[r2SCAN+D3(BJ)-ATM] trigonal MgZn₅S₄Se₂ in No. 156, +2% (0001) biaxial strain: calculated band-gap energy = 2.14 eV
[hybrid DFT (HSE06)] AgTlGeCl6 in P312: calculated band-gap energy = 2.85 eV
[DFT (r2SCAN)] monoclinic Pd₅Al intermetallic in No. 12, at the lattice parameters of Pd₅Sn: calculated band-gap energy = 0.00 eV
[HISS] hexagonal titanium digermanide (TiGe₂) in No. 180: calculated band-gap energy = 0.00 eV [experiment: TiGe2 (Fddd): band gap = 0 eV (metallic, no gap)]
[BEEF-vdW] cubic CoNi₃Si₈ (cobalt nickel silicide) in No. 221, under uniaxial strain of -1.5% in the [110] direction: calculated band-gap energy = 0.00 eV
[optB88-vdW] tetragonal Pt₅Au intermetallic in No. 123, +1.2% (001) biaxial strain: calculated band-gap energy = 0.00 eV
[r2SCANh] hexagonal platinum(IV) sulfide (PtS₂) in No. 186, +0.8% (0001) biaxial strain: calculated band-gap energy = 1.41 eV [experiment: unstrained PtS2 (P-3m1): band gap = 0.7 eV (powder, quoted from Hulliger)]
[hybrid DFT (HSE06)] CsSnCl3 in I4/mcm, on the lattice of CsSnBr3: calculated band-gap energy = 2.07 eV [experiment: unstrained CsSnCl3 (phase not stated): band gap = 2.8 eV]
[hybrid DFT (HSE06)] trigonal LaZrCu₂Sb₂ (lanthanum zirconium copper antimonide) in No. 164, at the lattice parameters of LaZrPd₂Sb₂: calculated band-gap energy = 0.00 eV
[HSE12] MgSe in R3m, +1.6% uniaxial strain along [1-100]: calculated band-gap energy = 3.90 eV [experiment: unstrained MgSe (zinc blende, F-43m): band gap = 4.05 eV (300 K)]
[hybrid DFT (HSE06)] rhombohedral CaSrBiAsO₆ in No. 146: calculated band-gap energy = 3.34 eV
[DFT (r2SCAN)] orthorhombic ordered Sn₀.₅Si₀.₅O₂ in No. 31: calculated band-gap energy = 2.88 eV
[r2SCAN+rVV10] Ti2N in P-3m1, +2.4% shear strain between [11-20] and [1-100]: calculated band-gap energy = 0.00 eV
[r2SCAN+SOC] monoclinic AlGa₃N₂PAs in No. 8: calculated band-gap energy = 0.00 eV
[PBE0] monoclinic ordered Sr₀.₅Ca₀.₅O₂ in No. 5, -3% (001) biaxial strain: calculated band-gap energy = 5.72 eV
[mTASK] orthorhombic dicalcium cuprate (Ca₂CuO₃) in No. 71, under uniaxial strain of -2% in the [100] direction: calculated band-gap energy = 0.00 eV [experiment: unstrained Ca2CuO3 (Immm): band gap = 1.7 eV (electron spectroscopy)]
[r2SCAN+D4] rhombohedral BSiPN₄ in No. 146, +3% (101̄0) biaxial strain: calculated band-gap energy = 4.52 eV
[hybrid DFT (HSE06)] tetragonal ordered RbNa₀.₅Li₀.₅S in No. 115: calculated band-gap energy = 3.73 eV
[hybrid DFT (HSE06)] trigonal MgTlBiCl₆ (magnesium thallium bismuth chloride) in No. 149, -2.4% (112̄0) biaxial strain: calculated band-gap energy = 4.53 eV
[hybrid DFT (HSE06)] monoclinic magnesium cyanamide (MgCN₂) in No. 12: calculated band-gap energy = 5.05 eV
[hybrid DFT (HSE06)] tetragonal TiPt₄Al₃ intermetallic in No. 139: calculated band-gap energy = 0.00 eV
[hybrid DFT (HSE06)] rhombohedral Na₂ZnO₂ (sodium zinc oxide) in No. 166: calculated band-gap energy = 0.73 eV
[hybrid DFT (HSE06)] monoclinic Mo₃S₅Se in No. 8: calculated band-gap energy = 0.00 eV
[SCAN] rhombohedral MgLa₂TiO₆ (magnesium lanthanum titanium oxide) in No. 148: calculated band-gap energy = 3.68 eV
[DD-RSH-CAM] monoclinic Sn₂PtSeS₅ in No. 8: calculated band-gap energy = 2.29 eV
[hybrid DFT (HSE06)] tetragonal PtCu₆Zn intermetallic in No. 123: calculated band-gap energy = 0.00 eV
[DFT (r2SCAN)] tetragonal WFe₃Si₂ (tungsten iron silicide) in No. 123, under uniaxial strain of +0.75% in the [100] direction: calculated band-gap energy = 0.00 eV
[hybrid DFT (HSE06)] orthorhombic MoSi₂C₃ in No. 44: calculated band-gap energy = 0.00 eV
[HSE12s] rhombohedral Ga₄BP₄Sb in No. 160, external pressure of 12 GPa: calculated band-gap energy = 0.00 eV
[hybrid DFT (HSE06)] tetragonal yttrium nickel borocarbide (YNi₂B₂C) in No. 139, +2.4% biaxial strain in (100), no Poisson relaxation: calculated band-gap energy = 0.00 eV [experiment: unstrained YNi2B2C (I4/mmm): band gap = 0 eV (a metal, no gap)]
[DFT (r2SCAN)] orthorhombic MgScPt intermetallic in No. 63: calculated band-gap energy = 0.00 eV
[hybrid DFT (HSE06)] tetragonal Sr₂RuGaN (strontium ruthenium gallium nitride) in No. 123: calculated band-gap energy = 0.00 eV